Simulation summary

formula & space group & system & method & remark & result & experiment \\
\hline
Al2SeS & P-3m1 & - & GW (G₀W₀@PBE) & - & calculated smallest direct gap 3.281 eV & - \\
YDy & P-6m2, No. 187 & [0001] axis strained uniaxially by +2.4% & DFT-LDA & - & lattice constant a 3.461 Å; lattice constant c 5.633 Å; density 7.146 g/cm³; mean distance to the nearest neighbour 3.453 Å; shortest distance from Dy to its first shell of neighbours 3.453 Å; longest distance from Dy to its first shell of neighbours 3.461 Å & - \\
Al3Cu & P4/mmm, No. 123 & - & DFT (PBE) & without LO-TO splitting & highest zone-center phonon frequency 283 cm⁻¹ & - \\
Ni2La3B2N3 & I4/mmm, No. 139 & under biaxial strain of +1.2% in the (001) plane & DFT-LDA & - & volume 13.7 Å³ per atom & unstrained Ni2La3B2N3 (I4/mmm): volume = 14.30 Å³/atom (diffraction) \\